With DD-r²SCANH with spin-orbit coupling, we obtain for LiAuGe2Cl6 (R-3) a calculated E_g of 6.2 eV.
With hybrid DFT (HSE06), we obtain for calcium molybdenum oxide (CaMo2O4) (P-1) a calculated E_g of 1.8 eV.
Calculations on AgGaGeSiP4 (I-4) with TASK yield a calculated E_g of 1.2 eV.
Calculations on Li2Nb2Rh2TlIn (P-4m2) (start: r²SCAN) with GW (G0W0@r²SCAN) yield a calculated E_g of 0.9 eV.
Calculations on magnesium tantalum nitride (Mg2TaN3) (Cmc21) with HSEsol yield a calculated E_g of 4.2 eV.
With hybrid DFT (HSE06), we obtain for lithium copper vanadium sulfide (Li2CuVS4) (I-42m) a calculated E_g of 1.3 eV.
Calculations on yttrium molybdenum oxide (Y2Mo3O12) (C2/c) with hybrid DFT (HSE06) yield a calculated E_g of 4.6 eV. In experiments on Y2Mo3O12 (phase not stated), the optical gap is 4.1 eV (undoped, sol-gel sample, absorbs water, optical absorption).
Calculations on tungsten arsenide (WAs2) (C2/m) with DFT (r2SCAN) yield a calculated E_g of 0.0 eV.
Calculations on CaPbZr2O6 (Pmc21) with DFT (r2SCAN) yield a calculated E_g of 3.8 eV.
Calculations on DyHfN2I (P3m1) with DD-RSH-CAM (remark: 4f levels left out) yield a calculated E_g of 2.4 eV.
With hybrid DFT (HSE06), we obtain for platinum gallium vanadium telluride (PtGa2V2Te7) (R3m) a calculated E_g of 0.9 eV.
Calculations on B9C2N9 (P1) with evGW0 yield a calculated E_g of 4.2 eV.
Calculations on chalcopyrite CuAlTe2 with an optimally tuned hybrid with spin-orbit coupling yield a calculated E_g of 2.2 eV. In experiments on CuAlTe2 (I-42d), the band gap is 2.06 eV (chalcopyrite, 300 K).
Calculations on ZnGeN2 (Pna21) with G0W0 with spin-orbit coupling yield a calculated E_g of 3.2 eV. Experimentally, ZnGeN2 (beta-NaFeO2-type orthorhombic, Pna21) has a band gap of 3.4 eV (powder, UV-vis diffuse reflectance).
Calculations on lanthanum platinum oxide (La2Pt2O7) (Fd-3m) with hybrid DFT (HSE06) yield a calculated E_g of 2.5 eV.
With DFT (r2SCAN), we obtain for zirconium niobium nitride (Zr6NbN8) (P63/mmc) a calculated E_g of 0.0 eV.
Calculations on indium titanium oxide (InTi2O5) (C2/m) with revTPSS yield a calculated E_g of 1.6 eV.
Calculations on CsLaCd2Te2S2 (R-3m) with G0W0 with spin-orbit coupling yield a calculated E_g of 2.6 eV.
Calculations on yttrium aluminum nitride (YAl3N4) (Cm) with hybrid DFT (HSE06) yield a calculated E_g of 3.7 eV.
With r²SCAN+D4, we obtain for La(NH2)I2 (Cmcm) a calculated E_g of 3.4 eV.
Calculations on beryllium aluminum tin oxide (BeAl2SnO6) (Pnma) with hybrid DFT (HSE06) yield a calculated E_g of 5.5 eV.
Calculations on tungsten molybdenum selenide (WMoSe4) (P-6m2) with DD-RSH-CAM with spin-orbit coupling yield a calculated E_g of 1.3 eV. In the lab, Mo0.5W0.5Se2 (monolayer, P63/mmc) shows an optical gap of 1.65 eV (monolayer, 12 K, photoluminescence).
With hybrid DFT (HSE06), we obtain for Cd2Si3Se8 (P-4) a calculated E_g of 2.8 eV.
Calculations on ScSbSe3 (Pnma) with r²SCAN+D4 yield a calculated E_g of 1.3 eV.
With G0W0 with spin-orbit coupling, we obtain for cadmium zinc sulfide (Cd4ZnS5) (I-4) a calculated E_g of 2.5 eV.
With hybrid DFT (HSE06), we obtain for MgCd2ZnSb4 (P21) a calculated E_g of 0.7 eV.
Calculations on ZnIn2SnP4 (I-42m) with G0W0 with spin-orbit coupling yield a calculated E_g of 1.5 eV.
With hybrid DFT (HSE06), we obtain for sodium lead phosphide (NaPbP) (P63mc) a calculated E_g of 0.7 eV.
Calculations on Os4Te3Se2S3 (R3) with hybrid DFT (HSE06) yield a calculated E_g of 0.7 eV.
With DD-RSH-CAM with spin-orbit coupling, we obtain for Ga3AsSe3 (R3m) a calculated E_g of 1.8 eV. In experiments on Ga2.25As0.75Se2.25 (alloy, sphalerite, F-43m), the band gap is 1.7 eV (conductivity and Hall vs temperature).
With DFT (r2SCAN), we obtain for NaLiBrCl (R3m) a calculated E_g of 5.4 eV.
Calculations on yttrium copper telluride (Y4CuTe4) (Pnma) with DFT (r2SCAN) yield a calculated E_g of 0.0 eV.